Zn3CuO in Pm-3m, no. 221, with the lattice vectors of Ni3CuO
functional: BEEF-vdW
Voigt-Reuss-Hill Poisson ratio ν_VRH: 0.404
polycrystalline longitudinal elastic wave velocity v_l: 6.271 km/s
polycrystalline transverse sound velocity: 2.513 km/s
Debye characteristic temperature from elastic data: 379.6 K

Ti6InBi in Pm-3
functional: PBEsol
Voigt-Reuss-Hill Poisson ratio ν_VRH: 0.376
polycrystalline longitudinal elastic wave velocity v_l: 4.729 km/s
polycrystalline transverse sound velocity: 2.105 km/s
Debye characteristic temperature from elastic data: 271.4 K

Hf3Sn in Pm-3n
functional: PBEsol
Voigt-Reuss-Hill Poisson ratio ν_VRH: 0.342
polycrystalline longitudinal elastic wave velocity v_l: 3.693 km/s
polycrystalline transverse sound velocity: 1.811 km/s
Debye characteristic temperature from elastic data: 219.6 K

Ca6Sc2O in Fm-3m, no. 225
functional: r2SCAN
Voigt-Reuss-Hill Poisson ratio ν_VRH: 0.344

antimony in C2/m, no. 12
functional: vdW-DF
remark: doubtful
Voigt-Reuss-Hill Poisson ratio ν_VRH: 0.262
expt.: Sb (rhombohedral, R-3m): Poisson's ratio 0.33 (polycrystal, derived from measured elastic moduli)

Be4RuGe in F-43m, no. 216
functional: r2SCAN
Voigt-Reuss-Hill Poisson ratio ν_VRH: 0.312
polycrystalline longitudinal elastic wave velocity v_l: 6.657 km/s
polycrystalline transverse sound velocity: 3.477 km/s
Debye characteristic temperature from elastic data: 546.4 K

Zr3TiO8 in P-43m, no. 215
functional: PBEsol
Voigt-Reuss-Hill Poisson ratio ν_VRH: 0.393
polycrystalline longitudinal elastic wave velocity v_l: 7.150 km/s
polycrystalline transverse sound velocity: 3.002 km/s
Debye characteristic temperature from elastic data: 457.6 K

cubic barium stannate, P = 2 GPa
functional: LDA
Voigt-Reuss-Hill Poisson ratio ν_VRH: 0.232
polycrystalline longitudinal elastic wave velocity v_l: 6.572 km/s
polycrystalline transverse sound velocity: 3.881 km/s
Debye characteristic temperature from elastic data: 534.7 K
expt.: BaSnO3 (Pm-3m): transverse speed of sound 3.81 km/s (at 95% of the theoretical density, at room temperature, by ultrasonic pulse-echo, on a sintered polycrystal); BaSnO3 (cubic perovskite, Pm-3m) at ambient pressure: longitudinal speed of sound 6150 m/s; BaSnO3 (cubic, Pm-3m) at ambient pressure: Poisson's ratio 0.22 (ceramic, 298 K, about 95% dense, derived from measured E and G), Debye temperature 522 K (ceramic, from elastic constants)

LiNbRuSi in F-43m, no. 216
functional: PBEsol
Voigt-Reuss-Hill Poisson ratio ν_VRH: 0.288
polycrystalline longitudinal elastic wave velocity v_l: 6.725 km/s
polycrystalline transverse sound velocity: 3.671 km/s
Debye characteristic temperature from elastic data: 513.1 K

Mo3Au in Pm-3n, no. 223
functional: PBEsol
Voigt-Reuss-Hill Poisson ratio ν_VRH: 0.363
polycrystalline longitudinal elastic wave velocity v_l: 5.369 km/s
polycrystalline transverse sound velocity: 2.487 km/s
Debye characteristic temperature from elastic data: 333.9 K

CoZn in Pmmn, on the lattice of PdZn
functional: r2SCAN
Voigt-Reuss-Hill Poisson ratio ν_VRH: 0.289
polycrystalline longitudinal elastic wave velocity v_l: 3.423 km/s
polycrystalline transverse sound velocity: 1.866 km/s
Debye characteristic temperature from elastic data: 255.2 K

BaSrScHfO6 in F-43m, no. 216
functional: r2SCAN
Voigt-Reuss-Hill Poisson ratio ν_VRH: 0.263
polycrystalline longitudinal elastic wave velocity v_l: 6.364 km/s
polycrystalline transverse sound velocity: 3.611 km/s
Debye characteristic temperature from elastic data: 492.7 K